Simulation summary

Task: estimate the mBEEF result for a neutral H interstitial in Y3Al2 in P4/mbm (30-atom cell).
Answer: density of states within about 0.4 eV of the Fermi level 0.909 states/eV per atom

Task: estimate the r²SCAN+rVV10 result for Na on the Ca site (Na_Ca) (20-fold site) in monoclinic CaGaNi2 in No. 12 (1 of 9 replaced).
Answer: density of states within about 0.4 eV of the Fermi level 0.494 states/eV per atom

Task: estimate the LDA result for a neutral Ga vacancy in Ti5InGa2 in I4/mcm (32-atom cell).
Answer: density of states within about 0.4 eV of the Fermi level 1.232 states/eV per atom

Q: What does r²SCAN+SOC give for Ga on the Zn site (Ga_Zn) in rhombohedral Ca2Rh3Zn in No. 166 (1 of 4 replaced)?
A: The density of states within about 0.4 eV of the Fermi level is 0.733 states/eV per atom.

Q: What does LDA give for cubic Br6Cs2Mo in No. 225?
A: The density of states within about 0.4 eV of the Fermi level is 0.433 states/eV per atom, the spin polarisation near the Fermi level is 96.67 % and the largest spin moment on one atom is 1.688 μB.

Q: What does r2SCAN give for Hf substituting for Y (next to 12 Ir, 1 Y and 3 Zr) in Y3ZrIr8 in Cm (1 in 9) (remark: doubtful: this method may have relaxed the cell to another structure than the given one)?
A: The density of states within about 0.4 eV of the Fermi level is 0.694 states/eV per atom.

Q: What does LDA give for hexagonal CIrV2 in No. 194?
A: The density of states within about 0.4 eV of the Fermi level is 0.634 states/eV per atom.

Q: What does PBEsol give for tetragonal GaMoNi14 in No. 123?
A: The density of states within about 0.4 eV of the Fermi level is 1.385 states/eV per atom, the spin polarisation near the Fermi level is -33.19 % and the largest spin moment on one atom is 0.682 μB.

Q: What does HSE12 give for Au substituting for Nb (5-fold site) in Ba2Nb5O9 in P4/mmm (1 in 10)?
A: The density of states within about 0.4 eV of the Fermi level is 0.072 states/eV per atom.

Q: What does HSE06 give for a neutral vacancy on the Ru sublattice (V_Ru) (next to 2 Al and 6 Ti) in orthorhombic Al2RhRu3Ti2 in No. 25 (periodic cell with 32 atoms)?
A: The density of states within about 0.4 eV of the Fermi level is 0.284 states/eV per atom.

Q: What does PBEsol give for Be substituting for Co in L12 TaCo3 in Pm-3m (1 in 24)?
A: The density of states within about 0.4 eV of the Fermi level is 1.018 states/eV per atom.

Q: What does r2SCAN give for HfNb2AlC2 in P63/mmc?
A: The density of states within about 0.4 eV of the Fermi level is 0.283 states/eV per atom.

Q: What does rev-vdW-DF2 give for Ag on the Ru site (Ag_Ru) (site 3 of 5) in hexagonal RhRu3 in No. 187 (Ag doping level: 11.1%)?
A: The density of states within about 0.4 eV of the Fermi level is 0.977 states/eV per atom.

Task: estimate the SOGGA result for Pt2Pd3 in I4/mmm.
Answer: density of states within about 0.4 eV of the Fermi level 1.667 states/eV per atom

Task: estimate the r2SCAN result for a neutral vacancy on the Zn sublattice (V_Zn) (site 2 of 2) in rhombohedral ordered Mg0.25Zn0.75Rh in No. 166 (periodic cell with 32 atoms).
Answer: density of states within about 0.4 eV of the Fermi level 0.825 states/eV per atom

Task: estimate the SOGGA result for a neutral vacancy on the As sublattice (V_As) (site 1 of 2) in tetragonal As5Ca8S in No. 82 (periodic cell with 28 atoms).
Answer: density of states within about 0.4 eV of the Fermi level 0.102 states/eV per atom

In experiments on CrN (Fm-3m), the ordered moment is 2.4 μB (for Cr, in the orthorhombic phase below the Néel point, by neutron diffraction).
Task: estimate the PBEsol result for B1 chromium nitride (remark: not the ground state).
Answer: density of states within about 0.4 eV of the Fermi level 1.028 states/eV per atom, spin polarisation near the Fermi level 46.83 % and largest spin moment on one atom 1.834 μB

Task: estimate the optB88-vdW result for CaRhCu4 in F-43m.
Answer: density of states within about 0.4 eV of the Fermi level 0.404 states/eV per atom

Q: What does r²SCAN+rVV10+SOC give for In substituting for Si in SrPd2GaSi in P4/nmm (1 in 8)?
A: The density of states within about 0.4 eV of the Fermi level is 0.491 states/eV per atom.

Q: What does HSE06 give for P on the B site (P_B) in tetragonal B2W3 in No. 127 (1 of 12 replaced)?
A: The density of states within about 0.4 eV of the Fermi level is 0.378 states/eV per atom.

Task: estimate the rVV10 result for Sb on the Si site (Sb_Si) in tetragonal Ag2AuSe4Si in No. 121 (1 of 4 replaced).
Answer: density of states within about 0.4 eV of the Fermi level 0.456 states/eV per atom

Task: estimate the BEEF-vdW result for Zn substituting for Sn in α-Sn in Fd-3m (1 in 32) (remark: doubtful).
Answer: density of states within about 0.4 eV of the Fermi level 0.286 states/eV per atom

Q: What does PBEsol give for a neutral vacancy on the Sr sublattice (V_Sr) in tetragonal AuCu3Sn4Sr2 in No. 115 (periodic cell with 30 atoms)?
A: The density of states within about 0.4 eV of the Fermi level is 0.436 states/eV per atom.

Q: What does PBEsol give for orthorhombic Ge2Rh5Si in No. 55?
A: The density of states within about 0.4 eV of the Fermi level is 0.518 states/eV per atom.